CdZnW2O8 (#3)
functional: PBEsol
calculated band gap: 2.88 eV

In2Ga (#69), atomic ordering with Fmmm symmetry
functional: LAK
calculated band gap: 0.00 eV

Rb2Au2Zr2PN3 (#42)
functional: r²SCAN+rVV10
calculated band gap: 0.73 eV

InB2As3 (#187)
functional: LDA
calculated band gap: 0.00 eV

Ba2ZrPbO6 (#123), under uniaxial strain of -1.5% in the [001] direction
functional: PBEsol
calculated band gap: 0.73 eV

gallium(III) antimonide (#63), at p = 2 GPa
functional: HSE06
calculated band gap: 0.00 eV
observed: GaSb (zinc blende, F-43m) at ambient pressure: band gap 0.81 eV (0 K, low-temperature photoluminescence)

Zr10SiAsSb6 (#162), under uniaxial strain of +2% in the [0001] direction
functional: PBE
calculated band gap: 0.00 eV

ScB5N6 (#38)
functional: LDA
calculated band gap: 0.81 eV

AlB2-type yttrium diboride (#191), +2% equibiaxial strain in (0001)
functional: PBEsol
calculated band gap: 0.00 eV
observed: unstrained YB2 (P6/mmm): band gap 0 eV (metallic, no gap)

GaAlSb2 (Pm)
functional: HSE06@PBE
calculated band gap: 1.09 eV

Sn2S2SeTe (#156), +1.5% equibiaxial strain in (0001)
functional: revPBE+D3(BJ)
calculated band gap: 0.00 eV

diamond cubic Si (Fd-3m)
functional: HSE03
calculated band gap: 1.01 eV
observed: band gap 1.11 eV (cubic)